Formula  Space group  Case  Theory  Remark  Electron effective mass m* [m0]  lab value
F1 O2 Rb1 Se1  P2_1/m  +0.8% biaxial strain in the (001) plane  GGA-PBEsol  doubtful  1.12  -
Be2 S4 Se3 Zn5  R3m  -  GGA-PBEsol  -  0.18  -
hexagonal diamond Si  P63/mmc  +0.75% shear strain between [11-20] and [0001]  LDA  doubtful  0.27  unstrained Si (Fd-3m): electron mass = 0.26 mₑ (a conductivity mass)
cesium indium fluoride Cs3InF4  R3m  -  r²SCAN  -  0.68  -
ordered In0.4Ga0.6P  Imm2  -0.8% biaxial strain in the (100) plane  r²SCAN  doubtful  0.13  -
COS  R3m  at 1.5 GPa  r²SCAN+rVV10  -  1.43  -
ordered Ba0.5Ca0.5ZrO3  Amm2  on the lattice of BaCaTi2O6  mBJ  -  0.59  -
rubidium lanthanum yttrium oxide Rb2LaYO4  P2/m  on the lattice of K2LaYO4  r²SCAN  -  0.61  -